First-principles data

formula; symmetry; case; theory; result; experiment
WSSe; P-3m1; -; LDA; computed lowest direct bandgap 1.695 eV; WSSe (alloy, P63/mmc): optical gap = 1.77 eV (1 layer, micro-photoluminescence peak)
LiH2OCl; Cmcm; under biaxial strain of -0.75% in the (100) plane; PBE; "unit-cell edge length a 7.746 Å; unit-cell edge length b 7.752 Å; c 7.593 Å; mass density 1.760 g cm⁻³; mean nearest-neighbour distance 1.438 Å; smallest first-neighbour distance of lithium 2.010 Å"; "LiH2OCl (Cmcm): a = 7.626, b = 7.711, c = 7.659 Å (173 K, diffraction, on the paper's own axes); unstrained LiH2OCl (phase not stated): density = 1.78 g/cm³ (298 K)"
Tl2Ag2AsCl; Pmn21; under uniaxial strain of +2% in the [001] direction, other dimensions fixed; RPBE; electronic density of states near the Fermi level (within about 0.4 eV) 0.113 states/eV per atom; -
Al2InSc3N6; Cm; under biaxial strain of -0.75% in the (001) plane; PBEsol; "maximum first-shell bond length around indium 2.299 Å; lattice strain Δd/d_0 of the (001) planes 0.317 %"; -
Al2FeLa3O9; P4/mmm; under biaxial strain of -2.4% in the (001) plane; PET-OMat-S (machine-learned potential); "strain energy per atom 15.36 meV atom⁻¹; mean in-plane normal stress in the tension-positive convention -9.770 GPa"; -
TiNiSi2; P4/mmm; -2% biaxial strain in the (001) plane; PBE; computed VBM–CBM gap 0.00 eV; -
CoNi3Si8; Pm-3m; -0.5% biaxial strain in the (001) plane; PBE; average volume per atom 13.1 Å3/atom; -
potarite (HgPd); P4/mmm; -; r2SCAN; "single-crystal elastic constant C13 120.2 GPa; single-crystal elastic constant C33 152.0 GPa; single-crystal elastic constant C44 50.53 GPa; Poisson's ratio (Voigt–Reuss–Hill average) 0.384; longitudinal sound velocity v_l (polycrystalline) 3.469 km/s; speed of sound (shear waves, polycrystal) 1.508 km/s"; -